Compound & Symmetry & Case & expt. & Theory & Result \\
\hline
Ce3(PO4)4 & P-1 & (110) surface, on: cation & - & r²SCAN+U & adsorption energy of H2O on a metal or metalloid ion -0.91 eV; adsorption energy of NH3 on a metal or metalloid ion -1.08 eV; adsorption energy of H2O on a metal or metalloid ion less that of NH3 0.17 eV \\
Cu$_3$HfTa$_3$O$_{12}$ & P2/c, no. 13 & - & - & r²SCAN & bulk modulus 226 GPa \\
Na$_5$NdO$_4$(001) slab & Immm, no. 71 & - & - & r²SCAN & surface energy 0.6 J/m2 \\
Ba9Pd6O2 & R-3 & - & - & GGA-PBEsol & bulk modulus 31 GPa \\
BaNi$_2$P$_4$(011) slab & Immm, no. 71 & no spin & - & r²SCAN & surface energy 0.9 J/m2 \\
NiTcAsO7 & P-3 & start: HSE06 & - & spin-polarised G0W0@HSE06 (with r²SCAN+U's spin-orbit coupling added) & band gap by G0W0 from HSE06 with spin-orbit coupling 5.42 eV; splitting of the conduction edge between the spins by G0W0 from HSE06 with spin-orbit coupling 0.00 eV; margin from the conduction edge up to the lowest empty d level by G0W0 from HSE06 with spin-orbit coupling 0.00 eV \\
Li3Nb2VO6 & Cmcm & - & - & r²SCAN & volume 9 Å³/atom \\
In4PbBi3 & I4/mcm & (310) surface & - & r²SCAN+rVV10 & surface energy 0.5 J/m2 \\
Na2Ni2Mo3O12 & Pna21 & - & - & r²SCAN+U & shear modulus 36 GPa; Young's modulus 89 GPa \\
K$_2$Ga$_6$Sn$_7$Sb$_4$ & F$\bar{4}$3m, no. 216 & - & - & r²SCAN+rVV10 & density 5.00 g/cm³; cohesive energy 3.08 eV/atom \\
Ti$_5$N$_6$ & Cmmm, no. 65 & - & - & r²SCAN & mean surface energy of the equilibrium shape 1.18 J/m²; share of the equilibrium shape on its main form of face 40 %; flatness of the equilibrium shape 1.26; elongation of the equilibrium shape 1.15; sphericity of the equilibrium shape 0.80; formation energy of a 5 nm particle -1.645 eV per atom \\
FeVO4 & Cmcm & - & FeVO4 (P-1): density = 3.6 g/cm³; FeVO4 (phase I, P-1): band gap = 2.1 eV & HSE & theoretical least direct gap 3.40 eV; density 3.96 g/cm³; energy above competing phases 23 meV/atom \\
CF & P6$_3$mc, no. 186 & - & CF (I41/a): volume = 12.62 Å³/atom (125 K, diffraction) & r²SCAN+rVV10 & volume 8 Å³/atom \\
Li$_2$Ga$_2$W$_3$TeO$_{16}$ & P2, no. 3 & neutral O-site vacancy ($\mathrm{V_{O}}$), O-rich & - & r²SCAN & formation energy 2.0 eV \\
Ba$_4$La$_2$Cu$_4$Ta$_2$O$_{17}$ & P4/mmm, no. 123 & neutral O-site vacancy ($\mathrm{V_{O}}$), O-rich & - & r²SCAN & formation energy 0.1 eV \\
SrHf$_2$Ta$_2$N$_5$ & R$\bar{3}$m, no. 166 & - & - & r²SCAN & volume 12 Å³/atom \\